{"formula": "Al3 B1 N4", "sg": "No. 215", "case": "+2.4% biaxial strain in the (001) plane", "xc": "GW (G0W0@PBEsol)", "calculated smallest direct gap [eV]": 4.389}
{"formula": "tungsten molybdenum oxide (W3MoO12)", "sg": "No. 107", "case": "-2.4% uniaxial strain along [110], other dimensions held", "xc": "DFT-LDA", "calculated bandgap [eV]": 0.2}
{"formula": "tungsten germanide (W2Ge)", "sg": "No. 72", "xc": "DFT (PBE)", "calculated bandgap [eV]": 0.0}
{"formula": "wurtzite zinc(II) sulfide", "sg": "No. 186", "observed": "band gap = 3.91 eV (2H, 2 K, gap at Gamma)", "xc": "HSE06@PBE", "calculated smallest direct gap [eV]": 3.219}
{"formula": "scandium indium yttrium nitride (Sc4In3YN8)", "sg": "No. 6", "case": "+0.8% biaxial strain in the (001) plane", "xc": "DFT (r2SCAN)", "unit-cell edge length a [Å]": 5.719, "b-axis length [Å]": 3.305, "c lattice constant [Å]": 10.73, "ρ_calc [g/cc]": 6.031, "average nearest-neighbor distance [Å]": 2.287, "shortest center-to-vertex distance in the In coordination polyhedron [Å]": 2.282}
{"formula": "Al1 As2 Ga2 P1", "sg": "No. 156", "xc": "PET-MAD-S 1.6 (machine-learned potential)", "G_H [GPa]": 42.48, "polycrystalline Young's modulus (Hill) [GPa]": 105.8, "elastic modulus C11 [GPa]": 133.9, "elastic modulus C12 [GPa]": 41.34, "elastic modulus C13 [GPa]": 32.32, "elastic modulus C33 [GPa]": 143.1}
{"formula": "beta-indium(II) selenide", "case": "at 0.5 GPa", "observed": "InSe (P63/mmc) at ambient pressure: band gap = 1.34 eV (12 K, photoluminescence)", "xc": "hybrid DFT (HSE06)", "calculated smallest direct gap [eV]": 1.046}
{"formula": "europium calcium zinc germanide (EuCa4Zn5Ge5)", "sg": "No. 156", "xc": "PBE+U", "highest spin moment of any atom [μB]": 6.740}
{"formula": "Br1 Cl3 Na4", "sg": "No. 139", "case": "-0.75% biaxial strain in the (100) plane", "xc": "DFT (PBE)", "E_strain [meV atom⁻¹]": 0.710, "mean in-plane stress (negative in compression) [GPa]": -0.413}
{"formula": "bismuth iron aluminum oxide (Bi2FeAlO6)", "sg": "No. 148", "case": "+2% biaxial strain in the (0001) plane, other dimensions held", "xc": "DFT (PBE)", "remark": "doubtful", "calculated bandgap [eV]": 0.7}
{"formula": "strontium calcium oxide (SrCaO2)", "sg": "No. 166", "xc": "DFT (r2SCAN)", "average electron effective mass [m₀]": 0.54}
{"formula": "Br1 Cl1 Li1 Na1", "sg": "No. 160", "xc": "DFT (PBE)", "mean atomic volume [Å^3/atom]": 22}